Computed values

## ZrNb₃Si₂Ge₂ [Pmm2], +1.6% biaxial strain in the (001) plane, other dimensions held
PBEsol results
avg. NN distance r_NN: 2.671 Å
minimum first-shell distance around Nb: 2.651 Å
maximum distance from Nb to its first-shell neighbors: 3.252 Å

## Ni₂Si [Fm3̄m], on the lattice of Pd2Si
r²SCAN results
bulk modulus K: 50 GPa
experiment: Ni2Si (Pbnm, Pnma): bulk modulus = 147 GPa (third-order Birch-Murnaghan fit to 75 GPa, X-ray diffraction)

## GeSi₉ [I4̄]
GFN1-xTB (tight binding) results
bulk modulus K: 82 GPa

## Janus PtSSe, P3m1 order with 50% unlike pairs
PBE+D3(BJ) results
remark: doubtful
DOS near E_F (about ±0.4 eV): 0.188 states/eV per atom

## AuIn [Imma]
PBEsol results
unit-cell edge length a: 2.887 Å
b: 5.028 Å
c-axis lattice parameter: 11.21 Å
crystal density: 12.72 g/cm3
avg. NN distance r_NN: 2.887 Å

## Cu₂In₂Bi [P3m1]
PBEsol results
DOS near E_F (about ±0.2 eV): 0.360 states/eV per atom

## AuAg₉In₂ [Cmmm]
PET-MAD-S 1.6 (machine-learned potential) results
frequency of the lowest Γ-point optical mode (negative values denote imaginary frequencies): 42.45 1/cm

## KYAg10 [P6/mmm]
PET-OMAD-S (machine-learned potential) results
E_f: -0.02 eV per atom

## ZrHfN₂ [P4/mmm]
MS2 results
E_f: -1.86 eV per atom

## K₄Cl₃Br [Pmmm], +2.4% biaxial strain in the (010) plane, other dimensions held
PET-MAD-S 1.6 (machine-learned potential) results
energy relative to the unstrained structure: 4.406 meV per atom
direction-averaged in-plane stress σ_ip (positive for tension): 0.980 GPa

## La₂RuAlO₆ [P4/mmm]
CHGNet 0.3.0 (machine-learned potential) results
remark: without LO-TO splitting
top zone-centre optical mode: 731 1/cm

## WMoN₂ [P3m1], -1.5% biaxial strain in the (10-10) plane
LDA results
remark: doubtful: the k-mesh, or the interpolation on it, may be too coarse
⟨v_F⟩: 3.612 10⁵ m/s

## Sn₄Se₃STe₄, freestanding sheet
BLYP results
remark: doubtful
workfunction: 5.24 eV

## MgAl₂O₄ [Imma], +1.2% biaxial strain in the (010) plane
rigid-ion Morse (force field) results
mean atomic volume: 9.3 Å^3/atom
experiment: unstrained MgAl2O4 (Fd-3m): volume = 9.87 Å³/atom (diffraction)

## K₂HgO₂ [I4/mmm], +1% uniaxial strain along [110]
HSE06@PBE results
calculated smallest direct gap: 3.786 eV

## HfNiSi₂ [Pmn2₁], +0.75% biaxial strain in the (001) plane
LDA results
calculated VBM–CBM gap: 0.00 eV

## YBiTeSe [R3m]
SevenNet-l3i5 (machine-learned potential) results
mean atomic volume: 30.4 Å^3/atom

## YScN2 [P4/mmm]
PBEsol results
elastic constant C44: 141.6 GPa

## CoV₂RuO₆ [R3]
PBEsol results
remark: doubtful
mean atomic volume: 9.4 Å^3/atom

## GaI₃O₉ [P6₃], +3.6% biaxial strain in the (0001) plane
PBE results
strain component in the direction normal to (0001): -3.872 %

## Cs₂HgInBr₆ [P4/mmm], on the lattice of Cs2AuInBr6
PBEsol results
avg. NN distance r_NN: 2.918 Å
mean distance d_avg of the 6 nearest atoms from the Hg site: 2.768 Å

## InGa3Te2Se2 [P3m1], -1.6% biaxial strain in the (0001) plane
PBE+D3(BJ) results
frequency of the lowest Γ-point optical mode (negative values denote imaginary frequencies): 18.21 1/cm

## epsilon-InSe [P-6m2]
LDA results
mean atomic volume: 28.2 Å^3/atom

## S [P3121]
PET-OMAD-S+D3(BJ) (machine-learned potential) results
remark: doubtful: it relaxed to a cell whose proportions differ from the given one's by over 8%
mean atomic volume: 20.3 Å^3/atom
experiment: S (Fddd): volume = 26.15 Å³/atom (293 K, diffraction)

## GaAlN2 [P3m1], -2% biaxial strain in the (0001) plane
GW (G0W0@PBE) results
calculated VBM–CBM gap: 3.97 eV

## MgZn₂O₃ [R3], +2.4% biaxial strain in the (0001) plane
PBEsol results
unit-cell edge length a: 5.768 Å
c-axis lattice parameter: 15.08 Å
crystal density: 4.656 g/cm3
avg. NN distance r_NN: 1.988 Å
minimum first-shell distance around Mg: 1.985 Å
maximum distance from Mg to its first-shell neighbors: 2.003 Å

## scrutinyite-type SnO₂
optB88-vdW results
calculated smallest direct gap: 0.519 eV
experiment: SnO2 (Pbcn): band gap = 3.74 eV (film, optical transmission)

## Ca2RuH6 [Fm-3m]
WC results
calculated smallest direct gap: 2.394 eV

## CoSnF₆ [Fm3̄m]
r²SCAN results
magnetic moment: 0.38 μ_B/atom

## Pb₂ZrTiO₆ [R3m], -1.6% biaxial strain in the (0001) plane
PBEsol results
CBM effective mass: 1.07 m_e

## LuScSi₂O₇ [C2]
PBE results
mean atomic volume: 12.4 Å^3/atom

## In₃Al₂P₅ [R3m], +2.4% biaxial strain in the (0001) plane
PBE results
mean atomic volume: 24.9 Å^3/atom